When WTiS2Se2 (R3m) (on the lattice of WSnS2Se2) is calculated with r2SCAN+rVV10 (remark: without LO-TO splitting), the highest-frequency Γ mode without LO–TO splitting is 386 cm-1.
When CsVCl$_6$ (C2/m) is calculated with optB88-vdW, the calculated electronic band gap is 0.8 eV.
When PdIn6 (P4/mmm) is calculated with hybrid DFT (HSE06), the DOS within ~0.2 eV of E$_F$ is 0.381 states/eV per atom.
When Al4P3As (I-42m) is calculated with GFN1-xTB (tight binding), the volume per atom is 21 Å^3/atom.
When NbInPb (Cmcm) is calculated with DFT (r2SCAN), the volume per atom is 22 Å^3/atom.
We ran DFT (r2SCAN) on SrHg$_2$Ge$_2$ (I4/mmm) and found that its calculated electronic band gap is 0.0 eV.
We ran DFT (r2SCAN) on Ba$_2$SrMgS$_4$ (P2/m) and found that its conduction-band effective mass is 0.46 mₑ.
When HfPdGa$_2$ (P4/mmm) is calculated with rev-vdW-DF2, the DOS within ~0.2 eV of E$_F$ is 0.429 states/eV per atom and the average band velocity magnitude at E$_F$ is 6.610 10⁵ m/s.
When GeSi$_2$ (P3m1) ([0001] axis strained uniaxially by +1.2%) is calculated with PET-OMat-S (machine-learned potential), the strain energy per atom is 1.547 meV/atom and the tension-positive uniaxial stress is 1.898 GPa.
We ran DFT-PBEsol on TiSiC$_2$ (P$\bar{4}$m2) (pressure: 5 GPa) (remark: without LO-TO splitting) and found that its highest-frequency Γ mode without LO–TO splitting is 782 cm-1.
As measured, unstrained FeC2N2S2 (C2/m) has an ordered moment of 4.95 μB (for Fe, 10 K, neutron powder diffraction). We ran DFT (LDA) on FeC$_2$N$_2$S$_2$ (C2/m) ([100] axis strained uniaxially by -0.75%) (remark: not the ground state) and found that its DOS within ~0.2 eV of E$_F$ is 0.630 states/eV per atom, its spin polarization P close to the Fermi level is -72.35 % and its maximum atom-resolved spin moment is 3.329 Bohr magnetons.
We ran DFT-PBEsol on Lu$_2$CuAu (Fm$\bar{3}$m) and found that its enthalpy of formation is -0.6 eV/atom.
When CaFeOS (P2$_1$) is calculated with DFT (r2SCAN), the ρ is 3.414 g/cm3, the nearest-neighbor distance averaged over all atoms is 2.127 Å, the unit cell dimension a is 3.776 Å, the unit-cell parameter b is 5.729 Å, the c lattice constant is 6.744 Å and the conventional unit-cell parameter β is 106.2 deg.
We ran hybrid DFT (HSE06) on ordered BeCdS$_{1.5}$Te$_{0.5}$ (R3m) and found that its calculated electronic band gap is 2.0 eV.
When LiScSn$_2$O$_6$ (R3) is calculated with PET-OMat-S (machine-learned potential), the volume per atom is 12 Å^3/atom.
When KAsS$_2$ (P$\bar{3}$m1) is calculated with DFT (LDA), the C$_{13}$ is 33.23 GPa, the C$_{33}$ is 100.3 GPa, the C$_{44}$ is 31.98 GPa, the Poisson's ratio from the Hill-averaged bulk and shear moduli is 0.258, the polycrystalline longitudinal sound velocity is 5.354 km s⁻¹ and the transverse elastic wave velocity in the polycrystal is 3.055 km s⁻¹.
We ran hybrid DFT (HSE06) on Mg2HgZnTe4 (P-4m2) and found that its conduction-band effective mass is 0.13 mₑ.
We ran MACE-MPA-0 (machine-learned potential) on ordered Hf$_{0.5}$Zr$_{0.5}$SnSe$_4$ (I$\bar{4}$m2) and found that its enthalpy of formation is -0.6 eV/atom.
We ran DFT (r2SCAN) on K$_2$PtF$_4$ (P4/mmm) (remark: doubtful) and found that its unit cell dimension a is 6.041 Å.
We ran DFT-PBEsol on Ba2La2O2S3 (C2/m) (remark: doubtful: it relaxed to a cell whose proportions differ from the given one's by over 8%) and found that its lowest zone-center optical phonon frequency (negative if imaginary) is 64.01 cm-1, its ε$_∞$ (isotropic average) is 5.178 and its isotropically averaged refractive index n(λ → ∞) is 2.276.
When SnWSSe$_3$ (P3m1) is calculated with r2SCAN+rVV10, the enthalpy of formation is -0.3 eV/atom.
When CoAuSn$_2$ (P$\bar{3}$m1) is calculated with DFT-PBEsol, the bulk modulus K is 120 GPa.
We ran hybrid DFT (HSE06) on Ti$_4$GaO$_2$S (P$\bar{6}$m2) and found that its volume per atom is 12 Å^3/atom.
We ran DFT-PBEsol on CsMgAs (C2/m) and found that its conduction-band effective mass is 0.13 mₑ.
When Cd2Ge2AsP3 (C2) is calculated with r2SCAN+rVV10, the volume per atom is 23 Å^3/atom.
When Pb2Ge2STe3 (R3m) (+1.2% biaxial strain in the (0001) plane) is calculated with hybrid DFT (HSE06), the calculated E$_g$ (direct) is 1.176 eV, the strain energy per atom is 1.975 meV/atom and the mean in-plane stress (negative in compression) is 0.884 GPa.
We ran DFT-PBEsol on PtGe2 (Pnnm) (+2% biaxial strain in the (001) plane, other dimensions held) and found that its DOS within ~0.2 eV of E$_F$ is 0.380 states/eV per atom, its strain energy per atom is 15.14 meV/atom and its mean in-plane stress (negative in compression) is 6.577 GPa.
We ran DFT-PBEsol on YScCdAg (F$\bar{4}$3m) and found that its elastic-constant Debye temperature T$_D$ is 233.8 K.
We ran DFT-PBEsol on SrAl$_2$Y (Fm$\bar{3}$m) and found that its elastic-constant Debye temperature T$_D$ is 319.6 K.
When Ba6Bi2SbBr3 (C2/m) is calculated with DFT-PBEsol, the transverse elastic wave velocity in the polycrystal is 1.525 km s⁻¹ and the elastic-constant Debye temperature T$_D$ is 146.3 K.
When Cs$_2$KNaOI$_2$ (Immm) is calculated with PET-OMat-S (machine-learned potential), the volume per atom is 40 Å^3/atom.
We ran DFT (r2SCAN) on CrB-type HfAl (Cmcm) and found that its calculated electronic band gap is 0.0 eV.